## ordered Sn₀.₅Ge₂.₅N₄ (Pm, #6)
hybrid DFT (HSE06) results
polycrystalline transverse sound velocity: 3.709 km s⁻¹
Debye temperature derived from elastic moduli: 526.4 K

## Hf1 Ni1 S4 Zr1 (Cm, #8)
DFT-PBEsol results
polycrystalline transverse sound velocity: 2.777 km s⁻¹
Debye temperature derived from elastic moduli: 348.3 K

## Cd1 Mg4 O6 Zn1 (Pm, #6)
SevenNet-l3i5 (machine-learned potential) results
polycrystalline transverse sound velocity: 2.948 km s⁻¹
Debye temperature derived from elastic moduli: 392.9 K

## Ba1 O6 Sr1 Zn4 (C2/m, #12)
rigid-ion Morse (force field) results
polycrystalline transverse sound velocity: 2.949 km s⁻¹
Debye temperature derived from elastic moduli: 422.1 K

## As3 Ge1 P1 Sn1 Zn2 (P1, #1)
DFT-PBEsol results
polycrystalline transverse sound velocity: 2.694 km s⁻¹
Debye temperature derived from elastic moduli: 313.9 K

## W8AlGa3 (Immm)
DFT-PBEsol results
polycrystalline transverse sound velocity: 2.405 km s⁻¹
Debye temperature derived from elastic moduli: 323.7 K

## Ag1 As4 Li3 Sr4 (I4̄2m, #121)
SOGGA results
polycrystalline transverse sound velocity: 2.594 km s⁻¹
Debye temperature derived from elastic moduli: 301.3 K

## Bi1 V1 Zr1 (I4/mmm, #139)
DFT-PBEsol results
polycrystalline transverse sound velocity: 1.797 km s⁻¹
Debye temperature derived from elastic moduli: 218.0 K

## Co3 Hf5 (P4/mmm, #123)
DFT-PBEsol results
polycrystalline transverse sound velocity: 2.106 km s⁻¹
Debye temperature derived from elastic moduli: 275.8 K

## Cs2 H4 K1 Rb1 (Cmmm, #65)
PET-OMat-S (machine-learned potential) results
polycrystalline transverse sound velocity: 1.695 km s⁻¹
Debye temperature derived from elastic moduli: 180.0 K

## Co2 Mg1 O6 Sr3 (C2, #5)
MACE-MPA-0 (machine-learned potential) results
remark: not the ground state
polycrystalline transverse sound velocity: 2.536 km s⁻¹
Debye temperature derived from elastic moduli: 338.8 K

## As1 Bi1 K2 Li4 (Pmm2, #25)
rVV10 results
polycrystalline transverse sound velocity: 1.895 km s⁻¹
Debye temperature derived from elastic moduli: 210.5 K

## Ag2 Hg1 S2 Se1 Sn1 Te1 (P1, #1)
MACE-MPA-0 (machine-learned potential) results
polycrystalline transverse sound velocity: 1.360 km s⁻¹
Debye temperature derived from elastic moduli: 149.4 K

## Ca3LaPd2Zn4 (C2)
PET-OMAD-S (machine-learned potential) results
polycrystalline transverse sound velocity: 1.992 km s⁻¹
Debye temperature derived from elastic moduli: 239.0 K

## Al1 Ga2 Ir3 Rh3 Sc3 (Imm2, #44)
MACE-MPA-0 (machine-learned potential) results
polycrystalline transverse sound velocity: 2.672 km s⁻¹
Debye temperature derived from elastic moduli: 359.6 K

## Na2 O4 Sb1 Y1 (P2/m, #10)
hybrid DFT (HSE06) results
polycrystalline transverse sound velocity: 3.193 km s⁻¹
Debye temperature derived from elastic moduli: 438.6 K

## H4 S2 Se1 Te1 Y4 (C2/m, #12)
DFT-PBEsol results
polycrystalline transverse sound velocity: 3.556 km s⁻¹
Debye temperature derived from elastic moduli: 463.6 K

## Fr1 Li1 Se1 Te1 Zn1 (C222₁, #20)
DFT-PBEsol results
polycrystalline transverse sound velocity: 1.570 km s⁻¹
Debye temperature derived from elastic moduli: 170.2 K

## AcInSe2 (P21/m)
DFT-PBEsol results
polycrystalline transverse sound velocity: 2.002 km s⁻¹
Debye temperature derived from elastic moduli: 219.2 K

## Pd2 Ta1 (Cmcm, #63)
SOGGA results
polycrystalline transverse sound velocity: 2.122 km s⁻¹
Debye temperature derived from elastic moduli: 286.6 K

## Ca6Se4S (C2)
MACE-MPA-0+D3(BJ) (machine-learned potential) results
polycrystalline transverse sound velocity: 3.015 km s⁻¹
Debye temperature derived from elastic moduli: 333.3 K

## Ba2CaGeTe4 (P2/m)
DFT-PBEsol results
polycrystalline transverse sound velocity: 2.002 km s⁻¹
Debye temperature derived from elastic moduli: 203.0 K

## Co5 Nb2 Rh1 (I4/mmm, #139)
PET-OMat-S (machine-learned potential) results
polycrystalline transverse sound velocity: 3.503 km s⁻¹
Debye temperature derived from elastic moduli: 497.7 K

## Ba3 Cl2 I1 P3 Sr3 (Cm, #8)
DFT-PBEsol results
polycrystalline transverse sound velocity: 2.063 km s⁻¹
Debye temperature derived from elastic moduli: 212.7 K

## Nb2Mn3Sn (R-3m)
DFT-PBEsol results
polycrystalline transverse sound velocity: 3.113 km s⁻¹
Debye temperature derived from elastic moduli: 425.1 K

## Al1 Hf1 Pd2 (P6₃/mmc, #194)
DFT-PBEsol results
polycrystalline transverse sound velocity: 2.388 km s⁻¹
Debye temperature derived from elastic moduli: 313.6 K
measured: Al1 Hf1 Pd2 (Fm-3m): Debye temperature = 182 K (polycrystal, calorimetric, T³ term of the low-temperature heat capacity)

## As1 Cu1 Ga2 S1 Se1 (C222₁, #20)
DFT-PBEsol results
polycrystalline transverse sound velocity: 2.627 km s⁻¹
Debye temperature derived from elastic moduli: 317.5 K

## Al2 Ga1 N3 Zr6 (C2/m, #12)
SevenNet-0 (machine-learned potential) results
polycrystalline transverse sound velocity: 2.682 km s⁻¹
Debye temperature derived from elastic moduli: 352.1 K

## Pt1 Ta1 (Cmcm, #63)
BEEF-vdW results
polycrystalline transverse sound velocity: 1.631 km s⁻¹
Debye temperature derived from elastic moduli: 213.9 K

## CoIr2NiSi2 (I-4)
PET-OMat-S (machine-learned potential) results
polycrystalline transverse sound velocity: 2.255 km s⁻¹
Debye temperature derived from elastic moduli: 315.0 K

## Na2LuScSeS3 (Pm)
DFT-PBEsol results
polycrystalline transverse sound velocity: 2.779 km s⁻¹
Debye temperature derived from elastic moduli: 331.6 K

## LaYP2 (P4/mmm)
PET-OMAD-S (machine-learned potential) results
polycrystalline transverse sound velocity: 2.732 km s⁻¹
Debye temperature derived from elastic moduli: 312.0 K